MnGa2Se4 (space group I-42m) (-0.8% biaxial strain in the (001) plane) was studied in DFT (PBE), where its computed energy gap equals 0.60 eV. In the lab, unstrained MnGa2Se4 (I-4) shows a band gap of 2.5 eV (single crystal, 298 K, optical absorption edge). BiLiPCl (space group Pmn2₁, no. 31) was studied in DFT (PBEsol), where its computed energy gap equals 0.56 eV. In₂Ba (space group P4/nmm, no. 129) (uniaxial strain ε = -4.5% along [110]) was studied in PET-OMAD-S (machine-learned potential), where its volume equals 32.4 A^3/atom. Within DFT (PBEsol), WTaC (space group P3m1, no. 156) is found to have a heat of formation of -0.39 eV atom⁻¹. Within PET-OMat-S (machine-learned potential), α-GaLiO₂ (-1.5% [0001] uniaxial strain, lateral dimensions fixed) (remark: without LO-TO splitting) is found to have a highest-frequency Γ mode without LO–TO splitting of 562 cm-1. ordered Sn₀.₁₂₅Si₀.₈₇₅C (space group Pm, no. 6) (sheared by +6.75% between the [010] and [001] axes) was studied in DFT (PBE), where its average nearest-neighbour interatomic distance equals 1.896 Å, its smallest first-neighbour distance of carbon equals 1.827 Å and its largest C–ligand distance in the first coordination shell equals 2.141 Å. Within DFT (r2SCAN), GeSi₂O₆ (space group C222, no. 21) (remark: doubtful: it includes the strain energy of another functional's geometry) is found to have a heat of formation of -2.58 eV atom⁻¹. ordered In₀.₂₅Ga₀.₇₅Se₀.₇₅S₀.₂₅ (space group P3m1, no. 156) ((0001) biaxial strain, ε∥ = +2%, ε⊥ = 0) was studied in HSE06@PBE, where its computed Eg (direct) equals 1.055 eV. AlScCu₂O₄ (space group P-3m1, no. 164) was studied in DFT (PBE), where its heat of formation equals -2.14 eV atom⁻¹. NbTiN₂ (space group P-6m2, no. 187) was studied in DFT (PBE), where its D(E) averaged from about 0.2 eV below to about 0.2 eV above EF equals 0.612 states/eV per atom and its ⟨vF⟩ equals 2.411 10⁵ m/s. Na₆S₅O (space group P31m, no. 157) (-1% (0001) biaxial strain) was studied in DFT (PBEsol) (remark: doubtful), where its low-frequency dielectric constant equals 8.2. Within PET-MAD-S 1.6 (machine-learned potential), ordered Al₀.₇₅Ga₀.₂₅N (space group Pm, no. 6) is found to have a heat of formation of -1.41 eV atom⁻¹. PbTi2SnO6 (space group P4/mmm) was studied in MACE-MPA-0+D3(BJ) (machine-learned potential), where its VRH shear modulus G equals 92.63 GPa, its VRH-averaged elastic modulus E equals 239.6 GPa, its elastic stiffness constant C11 equals 317.4 GPa, its elastic stiffness constant C12 equals 130.6 GPa, its elastic stiffness constant C13 equals 131.1 GPa and its elastic stiffness constant C33 equals 317.7 GPa. GeSi₂ (space group P3m1, no. 156) (+2% [0001] uniaxial strain, lateral dimensions fixed) was studied in GW (G₀W₀@PBE), where its computed energy gap equals 0.94 eV. Within DFT (PBE), Pb₆S₃SeTe₂ (space group C2/m, no. 12) (uniaxial strain ε = -0.8% along [100]) is found to have a computed energy gap of 0.56 eV. AlYO₃ (space group R32, no. 155) was studied in DFT (r2SCAN), where its computed Eg (direct) equals 4.946 eV. Cd₂RbAsSe (space group I-4m2, no. 119) was studied in PET-OMAD-S (machine-learned potential), where its volume equals 33.1 A^3/atom. Within DFT-LDA, NiRb₂Te₂ (space group Immm, no. 71) (sheared by +4.5% between the [100] and [010] axes) is found to have a computed Eg (direct) of 0.612 eV. Within SevenNet-l3i5 (machine-learned potential), Ca₄PSbO (space group I4mm, no. 107) (-0.8% (001) biaxial strain) is found to have a volume of 24.0 A^3/atom. Within MACE-MPA-0 (machine-learned potential), BiSc₃O₆ (space group R3, no. 146) is found to have a VRH shear modulus G of 64.00 GPa, a VRH-averaged elastic modulus E of 167.5 GPa, an elastic stiffness constant C11 of 248.6 GPa, an elastic stiffness constant C12 of 124.3 GPa, an elastic stiffness constant C13 of 92.12 GPa and an elastic stiffness constant C33 of 208.1 GPa. Within PET-OMat-S (machine-learned potential), BiMgYSb (space group P4/nmm, no. 129) is found to have a VRH shear modulus G of 22.29 GPa, a VRH-averaged elastic modulus E of 57.44 GPa, an elastic stiffness constant C11 of 74.03 GPa, an elastic stiffness constant C12 of 43.96 GPa, an elastic stiffness constant C13 of 26.01 GPa and an elastic stiffness constant C33 of 70.42 GPa. SnHfPb₂O₆ (space group I4/m, no. 87) ((100) biaxial strain, ε∥ = +1.6%, ε⊥ = 0) was studied in DFT (PBEsol), where its computed Eg (direct) equals 2.349 eV. PdCs₂F₆ (space group Fm-3m, no. 225) (+2% [111] uniaxial strain, lateral dimensions fixed) was studied in DFT (r2SCAN), where its CBM effective mass equals 3.38 m_0. PdCoOS (space group R3m) (-2% biaxial strain in the (11-20) plane) was studied in DFT (PBE), where its volume equals 13.0 A^3/atom.